Calculated properties

When TiGe2SiO8 (space group Pmmn) is calculated with MACE-MPA-0 (machine-learned potential), the modulus of rigidity (Hill average) is 139.0 GPa, the aggregate Young's modulus Y (VRH) is 344.2 GPa, the highest zone-center phonon frequency of the computed cell is 833.7 cm-1, the Hill-averaged Poisson ratio is 0.238, the longitudinal acoustic velocity (polycrystalline average) is 8.910 km s⁻¹ and the shear sound speed (polycrystalline) is 5.225 km s⁻¹.
Experimentally, GaSe (phase not stated) has a formation enthalpy of -145 kJ/mol (single crystal, 298.15 K, combustion and synthesis calorimetry). When GaSe (space group P63/mmc) is calculated with GGA-PBEsol (remark: doubtful: it includes the strain energy of another functional's geometry), the formation enthalpy is -0.36 eV/atom.
Experiment gives YP (Fm-3m) a volume of 22.57 Å³/atom (diffraction). We ran DFT-LDA on YP (space group Fm-3m) and found that its V/N is 21.5 A^3/atom.
When a neutral V_N center (next to 2 Al and 4 Sc) in ordered Sc0.8Al0.2N (space group C2/m) (periodic cell with 30 atoms) is calculated with GGA-PBEsol, the computed widest band gap in the vicinity of the Fermi level is 0.530 eV and the computed HOMO-LUMO energy gap ΔEHL is 0.000 eV.